Calculated properties

* Ag2ScCl7 (P-1): r2SCAN+rVV10 site magnetic moment (max.) 0.24 Bohr magnetons, magnetisation μ$_{0M}$ 0.00 T, energy of the lowest non-ferromagnetic order relative to the ferromagnetic state -9 meV per magnetic atom
* yttrium iron boride YFeB (P4/nmm): r2SCAN (remark: the magnetic order is undecided) site magnetic moment (max.) 1.77 Bohr magnetons, magnetisation μ$_{0M}$ 0.40 T, absolute value of the spin polarization at E$_F$ 34 %, energy of the lowest non-ferromagnetic order relative to the ferromagnetic state 0.0 meV per magnetic atom
* bismuth ruthenium oxide BiRuO$_4$ (C2/c): r2SCAN site magnetic moment (max.) 1.35 Bohr magnetons, magnetisation μ$_{0M}$ 0.00 T, energy of the lowest non-ferromagnetic order relative to the ferromagnetic state -177 meV per magnetic atom
* Bi2RuO5 (Immm): r2SCAN+rVV10 site magnetic moment (max.) 0.81 Bohr magnetons, magnetisation μ$_{0M}$ 0.00 T, energy of the lowest non-ferromagnetic order relative to the ferromagnetic state -141 meV per magnetic atom
* palladium chromium selenide PdCr$_2$Se$_4$ (P-1): r2SCAN+rVV10 site magnetic moment (max.) 2.81 Bohr magnetons, magnetisation μ$_{0M}$ 0.00 T, absolute value of the spin polarization at E$_F$ 0.00 %, energy of the lowest non-ferromagnetic order relative to the ferromagnetic state -25.8 meV per magnetic atom
* Cu3Be2O5 (C2): r2SCAN+U site magnetic moment (max.) 0.66 Bohr magnetons, magnetisation μ$_{0M}$ 0.00 T, energy of the lowest non-ferromagnetic order relative to the ferromagnetic state -2 meV per magnetic atom
* rubidium sodium manganese hydride Rb$_2$NaMnH$_6$ (Fm-3m): r2SCAN site magnetic moment (max.) 3.07 Bohr magnetons, magnetisation μ$_{0M}$ 0.31 T, absolute value of the spin polarization at E$_F$ 100 %, energy of the lowest non-ferromagnetic order relative to the ferromagnetic state 26 meV per magnetic atom
* barium vanadium selenide Ba$_2$V$_2$Se$_5$ (P-1): r2SCAN (remark: the magnetic order is undecided) site magnetic moment (max.) 2.02 Bohr magnetons, magnetisation μ$_{0M}$ 0.00 T, absolute value of the spin polarization at E$_F$ 0.00 %, energy of the lowest non-ferromagnetic order relative to the ferromagnetic state -26 meV per magnetic atom
* Cu$_3$GeO$_5$ (P2/m): r2SCAN (remark: the magnetic order is undecided) site magnetic moment (max.) 0.61 Bohr magnetons, magnetisation μ$_{0M}$ 0.00 T, energy of the lowest non-ferromagnetic order relative to the ferromagnetic state -31 meV per magnetic atom
* zirconium chromium silicide Zr$_2$Cr$_3$Si$_5$ (P1): r2SCAN site magnetic moment (max.) 3.22 Bohr magnetons, magnetisation μ$_{0M}$ 0.00 T, absolute value of the spin polarization at E$_F$ 0.00 %
* iron osmium oxide FeOsO$_4$ (Pnc2): r2SCAN+U site magnetic moment (max.) 3.85 Bohr magnetons, magnetisation μ$_{0M}$ 0.00 T, energy of the lowest non-ferromagnetic order relative to the ferromagnetic state -90 meV per magnetic atom
* NiO$_5$Sb$_2$Zn (P1): r2SCAN+U+rVV10 site magnetic moment (max.) 1.70 Bohr magnetons, magnetisation μ$_{0M}$ 0.00 T, energy of the lowest non-ferromagnetic order relative to the ferromagnetic state -5 meV per magnetic atom
* CrAgAl$_2$ intermetallic (Pm): r2SCAN site magnetic moment (max.) 3.44 Bohr magnetons, magnetisation μ$_{0M}$ 0.00 T, absolute value of the spin polarization at E$_F$ 0.00 %, energy of the lowest non-ferromagnetic order relative to the ferromagnetic state -52.8 meV per magnetic atom
* FeHfNS2 (P-1): r2SCAN+rVV10 site magnetic moment (max.) 3.65 Bohr magnetons, magnetisation μ$_{0M}$ 0.00 T, energy of the lowest non-ferromagnetic order relative to the ferromagnetic state -228 meV per magnetic atom
* zinc tin vanadium oxide ZnSn$_2$VO$_6$ (R3): r2SCAN+U (remark: the magnetic order is undecided) site magnetic moment (max.) 2.23 Bohr magnetons, magnetisation μ$_{0M}$ 0.00 T, absolute value of the spin polarization at E$_F$ 0.00 %, energy of the lowest non-ferromagnetic order relative to the ferromagnetic state -1 meV per magnetic atom
* Co$_2$FeAl intermetallic (P4/mmm): r2SCAN site magnetic moment (max.) 3.00 Bohr magnetons, magnetisation μ$_{0M}$ 1.32 T, absolute value of the spin polarization at E$_F$ 55 %, energy of the lowest non-ferromagnetic order relative to the ferromagnetic state 5 meV per magnetic atom; vs observed: Co2FeAl (Fm-3m): saturation magnetisation 1.23 T (bulk); CoFe0.5Al0.5 (Pm-3m): ordered moment 2.68 μB (film, 10 nm, for Fe, 300 K, XMCD sum rules)
* AlInMn$_8$Mo$_2$Nb$_2$Sn$_2$ (P4/mmm): r2SCAN site magnetic moment (max.) 3.51 Bohr magnetons, magnetisation μ$_{0M}$ 1.01 T, absolute value of the spin polarization at E$_F$ 34 %, energy of the lowest non-ferromagnetic order relative to the ferromagnetic state 100 meV per magnetic atom
* CuLiO$_4$P (P2$_1$/c): HSE06 site magnetic moment (max.) 0.79 Bohr magnetons, magnetisation μ$_{0M}$ 0.00 T, energy of the lowest non-ferromagnetic order relative to the ferromagnetic state -2.4 meV per magnetic atom
* tin carbide Sn$_2$C (Pmma): r2SCAN (remark: the magnetic order is undecided) site magnetic moment (max.) 0.11 Bohr magnetons, magnetisation μ$_{0M}$ 0.01 T, absolute value of the spin polarization at E$_F$ 15 %
* PdPt$_9$ intermetallic (P-6m2): r2SCAN (remark: the magnetic order is undecided) site magnetic moment (max.) 0.24 Bohr magnetons, magnetisation μ$_{0M}$ 0.15 T, absolute value of the spin polarization at E$_F$ 12 %, energy of the lowest non-ferromagnetic order relative to the ferromagnetic state 1 meV per magnetic atom
* iron indium oxide FeInO$_3$ (R3m): r2SCAN (remark: the magnetic order is undecided) site magnetic moment (max.) 3.67 Bohr magnetons, energy of the lowest non-ferromagnetic order relative to the ferromagnetic state -282.4 meV per magnetic atom
* lanthanum ruthenium rhodium germanide La$_2$Ru$_2$RhGe (C2/m): r2SCAN (remark: the magnetic order is undecided) site magnetic moment (max.) 0.13 Bohr magnetons, magnetisation μ$_{0M}$ 0.03 T, absolute value of the spin polarization at E$_F$ 4 %, energy of the lowest non-ferromagnetic order relative to the ferromagnetic state 2 meV per magnetic atom
* CrFeAl$_{10}$ intermetallic (P312): r2SCAN site magnetic moment (max.) 2.26 Bohr magnetons, magnetisation μ$_{0M}$ 0.00 T, absolute value of the spin polarization at E$_F$ 0.00 %, energy of the lowest non-ferromagnetic order relative to the ferromagnetic state -84 meV per magnetic atom
* cobalt platinum gallium oxide CoPtGa$_2$O$_6$ (Pbam): r2SCAN+U site magnetic moment (max.) 2.58 Bohr magnetons, magnetisation μ$_{0M}$ 0.00 T, energy of the lowest non-ferromagnetic order relative to the ferromagnetic state -11 meV per magnetic atom
* Y4Co19Ir (Imm2): r2SCAN site magnetic moment (max.) 1.89 Bohr magnetons, magnetisation μ$_{0M}$ 1.08 T, absolute value of the spin polarization at E$_F$ 65 %, energy of the lowest non-ferromagnetic order relative to the ferromagnetic state 79 meV per magnetic atom
* copper chromium titanium oxide CuCrTiO$_4$ (C222$_1$): r2SCAN+U site magnetic moment (max.) 2.40 Bohr magnetons, magnetisation μ$_{0M}$ 0.48 T
* Co4Ni7PtH (P4/mmm): r2SCAN site magnetic moment (max.) 2.03 Bohr magnetons, magnetisation μ$_{0M}$ 1.07 T, absolute value of the spin polarization at E$_F$ 65 %, energy of the lowest non-ferromagnetic order relative to the ferromagnetic state 16 meV per magnetic atom
* copper ruthenium oxide CuRuO$_4$ (Cmmm): r2SCAN+U site magnetic moment (max.) 0.64 Bohr magnetons, magnetisation μ$_{0M}$ 0.00 T, energy of the lowest non-ferromagnetic order relative to the ferromagnetic state -21.7 meV per magnetic atom
* manganese rhodium tin germanide Mn$_2$Rh$_4$SnGe (P4/mmm): r2SCAN site magnetic moment (max.) 4.01 Bohr magnetons, magnetisation μ$_{0M}$ 1.01 T, absolute value of the spin polarization at E$_F$ 71 %, energy of the lowest non-ferromagnetic order relative to the ferromagnetic state 120 meV per magnetic atom
* CN$_2$Ti$_2$V (Immm): r2SCAN site magnetic moment (max.) 1.19 Bohr magnetons, magnetisation μ$_{0M}$ 0.00 T, absolute value of the spin polarization at E$_F$ 0.00 %, energy of the lowest non-ferromagnetic order relative to the ferromagnetic state -155 meV per magnetic atom
* CoMnBO5 (P63mc): r2SCAN+U site magnetic moment (max.) 2.55 Bohr magnetons, magnetisation μ$_{0M}$ 0.00 T, energy of the lowest non-ferromagnetic order relative to the ferromagnetic state -2 meV per magnetic atom
* strontium chromium osmium oxide Sr$_2$CrOsO$_6$ (P2$_1$/m): r2SCAN+U site magnetic moment (max.) 2.29 Bohr magnetons, magnetisation μ$_{0M}$ 0.00 T, energy of the lowest non-ferromagnetic order relative to the ferromagnetic state -224 meV per magnetic atom; vs observed: Sr2CrOsO6 (R-3): ordered moment 2.03 μB (for Cr, 2 K, neutron powder diffraction), saturation moment per atom 0.022 μB (polycrystal, 4.5 K, vibrating-sample magnetometry up to 35 T)